First-principles data

formula, symmetry, system, theory, result, experiment
Ni8CO, P4/mmm, -, DFT-PBEsol, lattice parameter along the a axis 3.700 angstrom; cell parameter along the c axis 7.382 angstrom; volumetric mass density 8.177 g cm⁻³; mean nearest-neighbor separation 1.979 angstrom; shortest C–neighbor distance in the first coordination shell 1.782 angstrom; longest center-to-vertex distance in the C coordination polyhedron 1.850 angstrom, -
cubic K2LiCrF6, "Fm-3m, no. 225", -, PBE+U, lattice parameter along the a axis 8.124 angstrom, -
ZnSn3O4, Pmm2, at 4.5 GPa, PBE+D3(BJ), lattice parameter along the a axis 3.754 angstrom; cell length b 7.606 angstrom; cell parameter along the c axis 4.324 angstrom; volumetric mass density 6.530 g cm⁻³; mean nearest-neighbor separation 2.109 angstrom, -
orthorhombic LaCoAl4, "Pmma, no. 51", -, DFT-PBE, lattice parameter along the a axis 7.704 angstrom; cell length b 4.063 angstrom; cell parameter along the c axis 6.994 angstrom, "a = 7.701, b = 4.082, c = 7.023 Å (diffraction, on the paper's own axes)"
TaGe, F-43m, at 4 GPa, DFT-PBEsol, lattice parameter along the a axis 5.703 angstrom; volumetric mass density 9.082 g cm⁻³; mean nearest-neighbor separation 2.469 angstrom; minimum nearest-neighbour distance for Ta 2.469 angstrom, -
monoclinic NaNi5O6, "C2/m, no. 12", -, PBE+U, lattice parameter along the a axis 5.213 angstrom; cell length b 9.023 angstrom; cell parameter along the c axis 5.200 angstrom; angle β between the conventional lattice vectors a and c 109.6 degrees, -
hexagonal InBi5, "P-62m, no. 189", -, DFT-PBEsol, lattice parameter along the a axis 6.020 angstrom; cell parameter along the c axis 5.648 angstrom; volumetric mass density 10.86 g cm⁻³; mean nearest-neighbor separation 3.361 angstrom, -
cubic TbAg2Ga, "Fm-3m, no. 225", -, DFT-PBEsol, lattice parameter along the a axis 6.740 angstrom; volumetric mass density 9.641 g cm⁻³; mean nearest-neighbor separation 2.918 angstrom, -
rutile GeO2, P42/mnm, at 12 GPa, DFT-PBEsol, lattice parameter along the a axis 4.341 angstrom; cell parameter along the c axis 2.863 angstrom; volumetric mass density 6.440 g cm⁻³; mean nearest-neighbor separation 1.867 angstrom; shortest O–neighbor distance in the first coordination shell 1.867 angstrom; longest center-to-vertex distance in the O coordination polyhedron 1.871 angstrom, "GeO2 (rutile, P42/mnm) at ambient pressure: a = 4.395, c = 2.859 Å; GeO2 (tetragonal, P42/mnm) at ambient pressure: density = 6.24 g/cm³"
Ge3C, P3m1, at 12 GPa, DFT (LDA), lattice parameter along the a axis 3.433 angstrom; cell parameter along the c axis 11.76 angstrom; volumetric mass density 6.362 g cm⁻³; mean nearest-neighbor separation 2.072 angstrom; shortest C–neighbor distance in the first coordination shell 1.936 angstrom; longest center-to-vertex distance in the C coordination polyhedron 2.056 angstrom, -
monoclinic Ga5N2As3, "C2, no. 5", -3% (100) biaxial strain, DFT-PBEsol, lattice parameter along the a axis 11.31 angstrom; cell length b 5.024 angstrom; cell parameter along the c axis 7.881 angstrom; volumetric mass density 5.990 g cm⁻³; mean nearest-neighbor separation 2.095 angstrom; shortest N–neighbor distance in the first coordination shell 1.953 angstrom, -
orthorhombic MoAsI, "Pnma, no. 62", -1% (001) biaxial strain, PBE+D3(BJ), lattice parameter along the a axis 6.258 angstrom; cell length b 3.380 angstrom; cell parameter along the c axis 12.39 angstrom; volumetric mass density 7.549 g cm⁻³; mean nearest-neighbor separation 2.618 angstrom; shortest As–neighbor distance in the first coordination shell 2.573 angstrom, -
fcc Rh, -, -, DFT-PBE, lattice parameter along the a axis 3.839 angstrom; volumetric mass density 12.08 g cm⁻³; mean nearest-neighbor separation 2.714 angstrom, "a = 3.804 Å (fcc, 298 K), density = 12.41 g/cm³ (ccp, 293 K)"
tetragonal DyCuMnSn2, "P4/nmm, no. 129", -, DFT-PBE, lattice parameter along the a axis 4.338 angstrom; cell parameter along the c axis 11.25 angstrom, -
TiSiO4, P2, -, DFT-r2SCAN, lattice parameter along the a axis 5.244 angstrom; cell length b 9.455 angstrom; cell parameter along the c axis 5.913 angstrom; volumetric mass density 2.378 g cm⁻³; mean nearest-neighbor separation 1.683 angstrom; angle β between the conventional lattice vectors a and c 91.06 degrees, -
trigonal HfNb2V3N6, "P3m1, no. 156", -1% uniaxial strain parallel to [11-20], DFT-PBE, lattice parameter along the a axis 2.918 angstrom; cell parameter along the c axis 16.07 angstrom; volumetric mass density 8.478 g cm⁻³; mean nearest-neighbor separation 2.129 angstrom; shortest Hf–neighbor distance in the first coordination shell 2.217 angstrom; longest center-to-vertex distance in the Hf coordination polyhedron 2.235 angstrom, -